Computed values

orthorhombic ScYB4 [Immm]; SevenNet-0 (machine-learned potential) (remark: without LO-TO splitting); top zone-centre optical mode: 684 cm^-1
SnGeO2 [P4/nmm], +2% uniaxial strain along [100]; rVV10 (remark: without LO-TO splitting); top zone-centre optical mode: 506 cm^-1
Al2O3 [Pbcn]; PBEsol (remark: without LO-TO splitting); top zone-centre optical mode: 786 cm^-1; vs experiment: Al2O3 (corundum, R-3c): highest zone-centre phonon 751 cm⁻¹ (ceramic, Raman backscattering)
orthorhombic AlBN2 [Pmc21], pressurized to 2 GPa; r2SCAN (remark: without LO-TO splitting); top zone-centre optical mode: 1021 cm^-1